Simulation summary

| compound | space group | case | method | remark | result | observed |
|---|---|---|---|---|---|---|
| Sn2GeSi | R3m, #160 | (11-20) slab, 6.4 Å thick hydrogen-passivated film | HSE06 hybrid DFT | - | calculated band gap 1.93 eV | - |
| LaPdGa3 | I-4m2, #119 | (100) slab, film thickness 8.5 Å | MACE-MPA-0 (machine-learned potential) | - | surface energy 0.96 J/m2 | - |
| ScCu2AlO4 | P-3m1, #164 | (11-20) slab, film thickness 6.0 Å | AM05 | doubtful: it includes the strain energy of another functional's geometry | surface energy 1.11 J/m2 | - |
| HfNbN2 | P-3m1, #164 | neutral vacant Hf site, cell size N_atoms = 32 | revTPSS | - | DOS near EF (about ±0.4 eV) 0.291 states/eV per atom | - |
| TaWMoN3 | P3m1, #156 | N-site Cl (next to 3 Mo and 3 Ta), 1 of 12 replaced | DFT (PBE) | - | lattice constant a 2.937 Å; c-axis length 8.913 Å; ⟨d⟩ from the doped site to its 6 NNs 2.442 Å; relative change in mean atomic volume 5.406 % | - |
| VSnO4 | Cmmm | (100) surface, 9.7 Å film | DFT (PBEsol) | - | net spin moment 0.17 μB/atom | - |
| ZrTiS6 | Pm, #6 | 2D slab, number of layers: 2 | PBE+D3(BJ) | - | cleaving energy 0.44 J/m2 | - |
| HInO2 | Pmn21, #31 | (100) slab, film thickness 5.0 Å | r2SCAN meta-GGA | - | E_vac − E_VBM 6.28 eV | - |
| CsNiCl3 | P63/mmc, #194 | - | r2SCAN+rVV10 | - | net spin moment 0.40 μB/atom | - |
| CaMg2Sb2 | P-3m1, #164 | (10-11) slab, film thickness 10.6 Å | HSE06 hybrid DFT | - | electron affinity 3.66 eV | - |
| Sn3Si4 | Cm | - | revPBE | - | DOS near EF (about ±0.4 eV) 0.140 states/eV per atom | - |
| HfN | P63/mmc, #194 | (10-10) slab, film thickness 10.9 Å | r2SCAN meta-GGA | doubtful: it includes the strain energy of another functional's geometry | surface energy 2.25 J/m2 | - |
| Ag2GeS3 | Cmc21, #36 | (010) slab, film thickness 6.9 Å | DFT (PBE) | - | calculated minimum direct band gap 1.298 eV | bulk Ag2GeS3 (Cmc21): smallest direct gap = 2.13 eV (powder, UV-vis diffuse reflectance) |
| TaNbW2Si8 | Cmm2, #35 | (010) slab, film thickness 8.0 Å | DFT (PBEsol) | - | surface energy 2.41 J/m2 | - |
| α-Ga2O3 | R-3c, #167 | (0001) slab, film thickness 6.7 Å | HSE06@PBE | - | calculated band gap 4.72 eV | bulk Ga2O3 (α, corundum, R-3c): band gap = 5.1 eV |
| WMoN2 | Pmm2, #25 | N-site S (next to 4 Mo and 2 W), 12.5% S-doped | DFT (PBE) | - | DOS near EF (about ±0.4 eV) 0.558 states/eV per atom | - |
| Ti2TaW3 | P3m1, #156 | - | r2SCAN meta-GGA | - | V/N 16.4 A^3/atom | - |
| CsCl-type LiPb | - | (110) slab, film thickness 12.4 Å | DFT (PBEsol) | - | surface energy 0.53 J/m2 | - |
| Ru4GeSn3 | R3 | - | AM05 | - | calculated band gap 0.00 eV | - |
| TaVO5 | Pmc21, #26 | - | PET-OMat-S (machine-learned potential) | - | V/N 12.4 A^3/atom | TaVO5 (Pnma): volume = 16.19 Å³/atom (diffraction) |
| ZnS | R3m | P substituting for S (site 1 of 4), 1 in 16 | DFT (PBE) | - | lattice constant a 3.839 Å; c-axis length 38.02 Å; ⟨d⟩ from the doped site to its 4 NNs 2.338 Å; relative change in mean atomic volume 0.245 % | - |
| Bi2Sb4Te9 | C2/m, #12 | 2D slab, layer count 1 | PET-OMat-S+D3(BJ) (machine-learned potential) | - | cleaving energy 0.39 J/m2 | - |
| galena (PbS) | Fm-3m | (001) surface, 8.9 Å film | DFT (PBEsol) | - | electron affinity 3.57 eV | PbS (Fm-3m): electron affinity = 4.6 eV (300 K) |
| Ba2As2Se5 | P21 | neutral Ba interstitial, 36-atom cell, from the pure elements | DFT (PBEsol) | doubtful: it includes the strain energy of another functional's geometry | E_f -1.73 eV | - |
| LiInTe2 | P4/mmm, #123 | neutral vacant Te site (next to 4 In and 2 Li), relative to the pure elements, supercell of 32 atoms | r2SCAN+D3(BJ)+SOC | doubtful: it includes the strain energy of another functional's geometry | E_f 1.12 eV | - |
| TiWGe2Si2 | F222, #22 | (110) slab, film thickness 6.2 Å | DFT (PBEsol) | - | vacuum work function 4.43 eV | - |
| HfSnO4 | P-421m | Er substituting for Hf, 1 in 4 | DFT (PBEsol) | - | lattice constant a 4.815 Å; c-axis length 6.486 Å; ⟨d⟩ from the doped site to its 6 NNs 2.156 Å; relative change in mean atomic volume 1.363 % | - |
| TiSe | Pnma | neutral Ti vacancy, 32-atom cell, Ti-rich | DFT (PBE) | - | E_f 1.05 eV | - |
| PbSiGe2 | P-4m2 | Ga substituting for Si, 1 in 8 | DFT (PBEsol) | - | lattice constant a 4.151 Å; c-axis length 6.029 Å; ⟨d⟩ from the doped site to its 4 NNs 2.486 Å; relative change in mean atomic volume 0.473 % | - |
| Ti2CN | P4/mmm | (110) surface, 4.2 Å film | DFT (PBEsol) | - | DOS near EF (about ±0.2 eV) 0.375 states/eV per atom | - |
| NiCdSb4 | P21/c, #14 | (001) slab, film thickness 13.3 Å | DFT (PBE) | - | surface energy 0.24 J/m2 | - |
| HfSiTe | - | Te-site Br in a sheet, +0.5% in-plane biaxial strain, 1 in 8 substituted | PET-MAD-S 1.6 (machine-learned potential) | - | substitutional energy -0.60 eV | - |